Computed values

Zn4SeS2Te in Pmm2 by rVV10 -> volume 22.9 Å^3/atom
LuPO4 in P4/nbm by r²SCAN+D3(BJ) -> volume 10.3 Å^3/atom [experimental value: LuPO4 (I41/amd): volume 11.44 Å³/atom (298 K, diffraction)]
MoTaNb2C2 in P3m1 by PET-OMAD-S (machine-learned potential) -> volume 13.3 Å^3/atom
Si5C in P3m1 by DFT-LDA -> volume 16.1 Å^3/atom
ordered Mg0.25Hg0.75Te in P3m1 by BLYP -> volume 38.6 Å^3/atom
GaGeS in R-3m by optPBE-vdW -> volume 23.5 Å^3/atom
Cd5SnS4Se2 in P-3m1 by PET-OMAD-S (machine-learned potential) -> volume 21.2 Å^3/atom
Cs2KCoH6 in Fm-3m by DFT-LDA -> volume 14.8 Å^3/atom